We ran rVV10 on trigonal H1 N1 Pb2 (P-3m1) and found that its cell volume per atom is 18 Å³/atom.

We ran DFT-PBEsol on body-centered cubic Ta (+2% uniaxial strain along [001]) and found that its bulk resistivity × MFP, basal plane is 4.091 10⁻¹⁶ Ω m², its ρλ figure of merit for c-axis transport is 4.342 10⁻¹⁶ Ω m², its strain-induced change in total energy is 3.257 meV per atom and its σ (uniaxial, tension positive) is 2.948 GPa.

We ran DFT-r2SCAN on tetragonal C1 Ge13 (I-4m2) (-2% biaxial strain in the (001) plane) and found that its a-axis length is 3.827 angstrom, its c-axis lattice parameter is 39.31 angstrom, its mass per unit volume is 5.516 g cm⁻³, its mean nearest-neighbour (NN) spacing is 2.358 angstrom, its d_min(C–first shell) is 2.179 angstrom and its first-shell C bond distance (max.) is 2.179 angstrom.

We ran rSCAN on Al2Se2Te (I41md) and found that its formation energy per atom is -0.9 eV/atom.

We ran DFT-r2SCAN on tetragonal Ga1 K1 S4 Sn1 (I-4) (-1.5% biaxial strain in the (001) plane) and found that its minimum optical phonon frequency ω_min at the Γ point (imaginary modes negative) is 69.36 1/cm, its relative permittivity εr (electronic contribution, averaged over directions) is 4.412, its long-wavelength refractive index n∞ averaged over polarisation directions is 2.100 and its refractive index difference ne − no is -0.035.

We ran r2SCAN+SOC on Cs2GaF5 (P4/mmm) and found that its cell volume per atom is 22 Å³/atom.

When tetragonal Cs3 F1 O4 (I4/mmm) (on the lattice of Rb3O4F) is calculated with DFT-PBEsol, the calculated energy gap is 0.0 eV.

When zinc blende HgTe (at 2 GPa) is calculated with r2SCAN-L, the cell volume per atom is 35 Å³/atom. In experiments on HgTe (F-43m) at ambient pressure, the volume is 33.70 Å³/atom (diffraction).

When trigonal Al3 Ni2 Rh1 (P-3m1) is calculated with r2SCAN+rVV10, the cell volume per atom is 12 Å³/atom.

We ran DFT-PBEsol on MgP2O6 (P-31m) and found that its Debye temperature from elastic wave velocities is 877.0 K.

When tetragonal Au2 Cu1 Hf1 (P4/mmm) is calculated with DFT-HSE06, the DOS within ~0.2 eV of EF is 0.566 states/eV per atom and the mean Fermi velocity ⟨vF⟩ is 5.388 10⁵ m/s.

We ran DFT-PBEsol on monoclinic Cd2 Mg1 Se3 (Cc) and found that its formation energy per atom is -0.8 eV/atom.

When tetragonal Mo1 Ti1 Zn4 (P4/mmm) is calculated with DFT-r2SCAN, the ρλ figure of merit for c-axis transport is 39.74 10⁻¹⁶ Ω m².

When cubic perovskite SrSiO3 (-2.4% uniaxial strain along [110], other dimensions held) is calculated with AM05, the calculated energy gap is 3.1 eV.

We ran DFT-r2SCAN on orthorhombic Co3 Fe6 Ni1 (Amm2) and found that its cell volume per atom is 11 Å³/atom.

When trigonal Hg3 S2 Sn1 Te2 (P3m1) (at 6 GPa) is calculated with DFT-HSE06, the cell volume per atom is 29 Å³/atom.